Simulation summary

In₆P₃AsSb₂ (#156) / r2SCAN meta-GGA / ΔE_f: -0.28 eV/atom
Rh₅Ta₃ (#65) / DFT-LDA (remark: doubtful: it includes the strain energy of another functional's geometry) / ΔE_f: -0.51 eV/atom
Nb₂MgO₆ (#38) / HSE06 hybrid DFT / ΔE_f: -2.69 eV/atom [observed: Nb2MgO6 (Pbcn): formation enthalpy = -2576 kJ/mol (powder, DSC heat of reaction of MgO with Nb2O5)]
Pb₃CdS₃Se (#160) / SOGGA / ΔE_f: -0.33 eV/atom